Computed values

At the SevenNet-0 (machine-learned potential) level, BiY$_{2}$Te in Imma shows a ΔH$_{f}$ of -1.16 eV/atom.
At the DFT (r2SCAN) level, HfLi$_{2}$S$_{2}$Se in C2/m (remark: doubtful) shows a conduction-band effective mass of 0.80 m_0.
At the r2SCAN+rVV10 level, Sn$_{2}$NbS$_{6}$ in P$\bar{3}$1m shows a mean atomic volume of 22.6 Å3/atom.
According to DFT (LDA), BaAuSeF in P4/nmm has a reciprocal of the direction-averaged inverse hole effective mass of 0.391 m_0, a Hill-averaged shear modulus G$_{H}$ of 23.17 GPa, a Young's modulus (Voigt–Reuss–Hill average) of 63.46 GPa, a stiffness matrix element C11 of 138.4 GPa and a stiffness matrix element C12 of 53.95 GPa.
According to DFT (r2SCAN), Ag2CdZn3Ga2S8 in P1 (at 6 GPa) has a mean atomic volume of 19.7 Å3/atom.
At the r2SCAN+D3(BJ) level, EuOBr in P4/nmm (+0.8% uniaxial strain along [001]) shows a mean atomic volume of 20.6 Å3/atom. Experiment gives unstrained EuOBr (P4/nmm) a volume of 20.57 Å³/atom (diffraction).
At the MACE-MPA-0 (machine-learned potential) level, AlAuV$_{4}$B$_{2}$ in P$\bar{6}$m2 (in the V$_{4}$AuAlC$_{2}$ lattice) shows an incompressibility of 167 GPa.
According to MS-PBEl, InPdMn$_{2}$ in F$\bar{4}$3m has a near-Fermi-level density of states (DOS, window half-width ≈ 0.2 eV) of 0.456 states/eV per atom, a mean carrier speed at the Fermi energy of 4.936 10⁵ m/s, a degree of spin polarisation around E$_{F}$ of -5.46 % and a maximum atom-resolved spin moment of 3.936 Bohr magnetons.
According to DFT-PBEsol, CuAu-type InCuS$_{2}$ has a mean atomic volume of 20.8 Å3/atom. Measurements on InCuS2 (I-42d) find a volume of 21.20 Å³/atom (diffraction).
At the PBEsol+DMFT level, BC2V6 in R-3 (+1% biaxial strain in the (0001) plane) shows a maximum dynamically screened moment of a d shell in the paramagnetic state of 0.165 Bohr magnetons, a max. instantaneous d moment of 1.779 Bohr magnetons and a QP mass enhancement of 1.194.
According to hybrid DFT (HSE06), TaK$_{2}$Br$_{6}$ in Fm$\bar{3}$m (under uniaxial strain of +2.4% in the [110] direction) (remark: doubtful: the cells may be in different spin or electronic states, so their differences needn't come from the stated change) has a near-Fermi-level density of states (DOS, window half-width ≈ 0.2 eV) of 0.462 states/eV per atom, a strain energy per atom of -6.909 meV per atom and a uniaxial stress σ (positive in tension) of -0.002 GPa.
At the DFT-PBEsol level, SnNi$_{6}$Ca$_{2}$C in R$\bar{3}$m (-1.2% (0001) biaxial strain) (remark: doubtful: the average over energy may be far from the value at the Fermi level itself, and can even change the other way) shows a near-Fermi-level density of states (DOS, window half-width ≈ 0.2 eV) of 0.494 states/eV per atom.
At the r2SCAN+D3(BJ) level, C$_{4}$H$_{5}$N$_{3}$O$_{5}$ in P$\bar{1}$ (-2.4% (001) biaxial strain) shows an a-axis lattice constant of 6.025 Å, a cell length b of 6.677 Å, a c-axis lattice parameter of 8.404 Å, a density of 1.857 g/cc, a mean nearest-neighbour distance of 1.138 Å and a shortest N–X distance (X in the first shell) of 1.032 Å. In experiments on C4H5N3O5 (P-1), a = 6.302, b = 6.923, c = 8.233 Å (single crystal, 170 K, single-crystal X-ray diffraction, on the paper's own axes).
According to r2SCAN+rVV10, Cr3MnSe8 in R-3m has a near-Fermi-level density of states (DOS, window half-width ≈ 0.4 eV) of 0.440 states/eV per atom, a degree of spin polarisation around E$_{F}$ of 52.06 % and a maximum atom-resolved spin moment of 3.329 Bohr magnetons.
At the vdW-DF3-opt2 level, Ca$_{2}$Cs$_{4}$Cl$_{4}$IBr$_{3}$ in Amm2 shows a calculated lowest direct band-gap energy E$_{dir}$ of 4.150 eV.
According to WC, B2 MnPd in Pm-3m (-2% biaxial strain in the (111) plane) (remark: not the ground state) has a near-Fermi-level density of states (DOS, window half-width ≈ 0.2 eV) of 0.599 states/eV per atom, a degree of spin polarisation around E$_{F}$ of -56.11 %, a maximum atom-resolved spin moment of 3.745 Bohr magnetons, a strain energy per atom of 12.19 meV per atom and an average in-plane stress (tensile positive) of -6.616 GPa. Measurements on unstrained MnPd (P4/mmm) find an ordered moment of 4.4 μB (for Mn, neutron diffraction).
According to PET-OMat-S (machine-learned potential), Mg2TeO5 in Cmcm has a Hill-averaged shear modulus G$_{H}$ of 62.30 GPa, a Young's modulus (Voigt–Reuss–Hill average) of 158.9 GPa, a ν$_{H}$ of 0.275, a longitudinal sound velocity v$_{l}$ (polycrystalline) of 6.913 km/s, a transverse wave speed c$_{T}$ in a polycrystalline solid of 3.849 km/s and an elastic Debye temperature θ$_{D}$ of 547.7 K.
At the PET-OMat-S (machine-learned potential) level, SrAg2Al3 in P6/mmm shows an incompressibility of 66 GPa.
According to DFT (r2SCAN), Nb2Fe3Pt3 in Pmmm has a calculated VBM–CBM gap of 0.00 eV.
According to r2SCAN+D3(BJ), C$_{6}$H$_{6}$AlIO$_{2}$ in P$\bar{1}$ (at 1 gigapascals) has a mean atomic volume of 11.3 Å3/atom.
At the DFT (r2SCAN) level, NiZrSi$_{3}$ in P2/m shows a near-Fermi-level density of states (DOS, window half-width ≈ 0.2 eV) of 0.184 states/eV per atom.
At the MACE-MPA-0 (machine-learned potential) level, AlPtMn in P6$_{3}$/mmc shows an incompressibility of 151 GPa.
At the GFN1-xTB (tight binding) level, NbW$_{3}$Se$_{8}$ in P$\bar{6}$m2 shows a near-Fermi-level density of states (DOS, window half-width ≈ 0.4 eV) of 0.323 states/eV per atom.
At the MACE-MPA-0+D3(BJ) (machine-learned potential) level, CuSiAsS in R3m shows a Hill-averaged shear modulus G$_{H}$ of 31.81 GPa, a Young's modulus (Voigt–Reuss–Hill average) of 84.92 GPa, a stiffness matrix element C11 of 134.4 GPa, a stiffness matrix element C12 of 68.11 GPa, a stiffness matrix element C13 of 51.55 GPa and a stiffness matrix element C33 of 159.8 GPa.